Gd2YH4 (P-3m1)
functional: r2SCAN
volume per atom: 16 Å³/atom

RbHg2Br5 (I4/mcm), no spin
functional: r2SCAN+rVV10
volume per atom: 35 Å³/atom

CsRbO (R3m)
functional: r2SCAN+rVV10
formation energy per atom: -1.1 eV/atom

Cr2AgLiO4 (P-3m1, #164)
functional: r2SCAN
crystal density: 5.73 g/cm3
energy relative to competing phases: 3 meV atom⁻¹
atomization energy per atom: 4.89 eV/atom

ReTiP (Pnma, #62), NM calculation
functional: r2SCAN
B0: 238 GPa

In2Pt3Pd3Ge (P-62m, #189)
functional: r2SCAN
crystal density: 13.79 g/cm3
atomization energy per atom: 4.67 eV/atom
DOS at EF: 0.33 per eV per atom

Au3Rb5O2 (Pbam, #55)
functional: r2SCAN+rVV10
volume per atom: 29 Å³/atom
observed: volume 29.92 Å³/atom (diffraction)

Cs2Ag2F9 (C2/m)
functional: r2SCAN
formation energy per atom: -1.7 eV/atom

InAu2 (Pnma, #62)
functional: r2SCAN
calculated energy band gap: 0.0 eV

Ra(N3)2 (C2/m)
functional: r2SCAN
volume per atom: 18 Å³/atom

B3CN3 (R3m, #160)
functional: r2SCAN
total magnetic moment per atom: 0.0 μB/atom

AlFeMnB2 (Amm2, #38)
functional: PBE
volume per atom: 9 Å³/atom

Al10MgNa2O17 (R3m, #160)
functional: r2SCAN+rVV10
formation energy per atom: -3.2 eV/atom

Li4AgO3 (P-4m2)
functional: r2SCAN
calculated energy band gap: 0.0 eV

half-Heusler PdMgSb
functional: r2SCAN+rVV10
volume per atom: 21 Å³/atom

SnGa2BaTe6 (P1, #1)
functional: r2SCAN+rVV10
formation energy per atom: -0.7 eV/atom

Mn2LiKO5 (P1, #1)
functional: PBEsol
maximum local magnetic moment: 2.32 μB
μ_0M_s: 0.00 T
magnetic energy difference ΔE = E_other − EFM (lowest-energy other order): -21 meV per magnetic atom

CaB2O4 (calcium metaborate) (Pna21, #33)
functional: r2SCAN
crystal density: 3.36 g/cm3
atomization energy per atom: 6.60 eV/atom
observed: density 3.052 g/cm³ (III, high-pressure form made at 15-25 kbar)

MgZnC2N4 (R-3m, #166)
functional: r2SCAN+rVV10
shear modulus: 27 GPa
Young's modulus of elasticity: 76 GPa

Sc2YSi2 (P42/mnm, #136)
functional: r2SCAN
volume per atom: 21 Å³/atom

AlCl3 (aluminum trichloride) (C2/m, #12)
functional: r2SCAN+rVV10
total magnetic moment per atom: 0.0 μB/atom

K3FeF6 (Fm-3m)
functional: r2SCAN+U
formation energy per atom: -2.9 eV/atom

GaBi2Te3Cl3 (R-3, #148), NM calculation
functional: r2SCAN+rVV10
crystal density: 5.94 g/cm3
atomization energy per atom: 2.88 eV/atom

Nb2MnSr3O9 (P321, #150)
functional: r2SCAN+U
calculated energy band gap: 1.8 eV